DFT results

1. simple cubic Bi: HSE average volume per atom 33.9 Å³/atom; vs experiment: Bi (R-3m): volume 34.99 Å³/atom (4 K, diffraction)
2. FeTi2Ga2 (space group P4/mbm), +3% biaxial strain in the (001) plane, other dimensions held: GGA-PBEsol theoretical bandgap 0.00 eV
3. Cu4CdHgSn2Te8 (space group Amm2): PET-OMAD-S (machine-learned potential) formation enthalpy -0.13 eV atom⁻¹
4. CeInOSe2 (space group P4/nmm): GGA-PBEsol formation enthalpy -1.80 eV atom⁻¹
5. PbZnTe2 (space group R3m), +2% biaxial strain in the (0001) plane, other dimensions held: rVV10 electron effective mass m* 0.34 m_0
6. Sr4AuZn3 (space group Pmm2), -3% biaxial strain in the (001) plane, other dimensions held: HSE theoretical bandgap 0.00 eV
7. BeSiN2 (space group No. 156): r²SCAN calculated density 3.209 g cm⁻³, mean NN distance 1.718 Å; vs experiment: BeSiN2 (wurtzite, P63mc): density 3.24 g/cm³ (X-ray density)
8. SiSe2 (space group No. 72), uniaxial strain ∥ [100]: +1.5%: HSE06+D3 maximum first-shell Si–neighbour separation r_max 2.275 Å
9. Cu2AuAl (space group No. 123), at the lattice parameters of Pd2AuAl: GGA-PBEsol near-Fermi-level density of states (DOS, window half-width ≈ 0.2 eV) 0.280 states/eV per atom, average band velocity magnitude at EF 8.915 10⁵ m/s, stiffness matrix element C11 130.2 GPa, stiffness matrix element C12 75.51 GPa, stiffness matrix element C13 92.29 GPa, stiffness matrix element C33 82.50 GPa
10. NbSeSH (space group No. 160), uniaxial strain ∥ [11-20]: -4.5%: r²SCAN orientationally averaged effective hole mass (harmonic average) 0.679 m_0
11. Hg2Be3Se3Te2 (space group Cm), +2% uniaxial strain along [010]: r²SCAN orientationally averaged effective hole mass (harmonic average) 0.427 m_0, energy relative to the unstrained structure 2.024 meV atom⁻¹, uniaxial stress σ (positive in tension) 1.366 GPa
12. Sn4Si9C (space group No. 8): GGA-PBEsol average volume per atom 21.3 Å³/atom
13. WGaI6 (space group No. 216): r²SCAN calculated density 4.934 g cm⁻³, mean NN distance 2.861 Å, cell parameter a 11.10 Å, average distance from the I site to the atoms in its nearest-neighbour shell 2.710 Å
14. Cs2AuBi (space group No. 63), +3% (001) biaxial strain: HSE theoretical bandgap 1.26 eV
15. MgZnO2 (space group No. 8), +1.6% biaxial strain in (001), no Poisson relaxation: HSE06@PBE theoretical min. direct gap 3.537 eV; vs experiment: MgZnO2 (alloy, P63mc): band gap 4.5 eV (film)
16. MnCo2Al (space group No. 225), +1.6% biaxial strain in (110), no Poisson relaxation: GGA-PBEsol near-Fermi-level density of states (DOS, window half-width ≈ 0.2 eV) 0.563 states/eV per atom, average band velocity magnitude at EF 1.518 10⁵ m/s, highest spin moment of any atom 2.656 μB, energy relative to the unstrained structure 8.722 meV atom⁻¹, mean in-plane stress (negative in compression) 7.566 GPa
17. CaPdAl6 (space group No. 123): AM05 average volume per atom 19.1 Å³/atom
18. RuNi3SiGe (space group No. 187): LDA average volume per atom 11.5 Å³/atom
19. YFeSi (space group Pnma): GGA-PBEsol formation enthalpy -0.64 eV atom⁻¹
20. HfZr2S6 (space group No. 12): MACE-MPA-0+D3(BJ) (machine-learned potential) average volume per atom 21.9 Å³/atom
21. NaLi2LuP2 (space group No. 164): GGA-PBEsol (remark: without LO-TO splitting) highest-frequency Γ mode without LO–TO splitting 465 cm⁻¹
22. TaWIrNi5 (space group Amm2): GGA-PBEsol lowest ω_opt(Γ) (< 0 if imaginary) 93.73 cm⁻¹
23. MgCdHg2Se4 (space group No. 156), P3m1 chemical order, 30% hetero-pairs: M06-SX theoretical bandgap 0.91 eV
24. AuZn5 (space group No. 216): r²SCAN (remark: doubtful: two programs disagree under PBEsol) n(193 nm) 0.633